Simulation summary

Crystal; Space group; Case; measured; Theory; Result
NbS4; I4/mcm; -; -; HSEsol; net spin moment 0.00 Bohr magnetons per atom
Li7SbTe2; I4/mmm; -; -; r2SCAN+rVV10; formation energy from the elements -0.98 eV atom⁻¹
CsAgAu2Te2; C2/m; -; -; r2SCAN; "volumetric mass density 6.53 g/cm3; formation energy ΔE_cp relative to the most competing phases 17 meV per atom; crystal binding energy relative to isolated atoms 2.94 eV atom⁻¹"
Ba2TiO4; C2/m; -; -; PBE; net spin moment 0.00 Bohr magnetons per atom
Na2BaSnTe4; I-42m; -; -; HSEsol; net spin moment 0.00 Bohr magnetons per atom
RbGaSnTe4; I222; -; -; an optimally tuned hybrid (PBE-based, with a spin-orbit correction); offset of the lowest direct gap above the band gap, calculated with the optimally tuned hybrid 0.28 eV
LaYCo6Ni4; P6/mmm; -; -; r2SCAN; calculated bandgap energy 0.00 eV
Y3Ru2Ge3; Cmcm; -; -; r2SCAN; formation energy from the elements -0.85 eV atom⁻¹
NiAuF6; R-3; -; -; PBE+U; volumetric mass density 5.58 g/cm3
Li2TiCl4; Imma; -; -; r2SCAN+U+rVV10; formation energy from the elements -1.98 eV atom⁻¹
Y4Pd3; I-43d; -; -; r2SCAN; net spin moment 0.00 Bohr magnetons per atom
Cs3YF6; R-3; -; Cs3YF6 (I4/mmm): volume 23.21 Å³/atom (diffraction); r2SCAN; volume 23.9 Å^3/atom
SrAgGe; Imm2; -; -; r2SCAN; net spin moment 0.00 Bohr magnetons per atom
TiWRu8; Amm2; no spin; -; r2SCAN; "volumetric mass density 12.35 g/cm3; crystal binding energy relative to isolated atoms 6.38 eV atom⁻¹; Fermi-level density of states 0.77 per eV per atom"
Cs6Tl2Pb3Sn4; P1; -; -; r2SCAN; calculated bandgap energy 1.02 eV
Fe4Br7F3; P1; -; -; r2SCAN+U+rVV10; net spin moment 0.00 Bohr magnetons per atom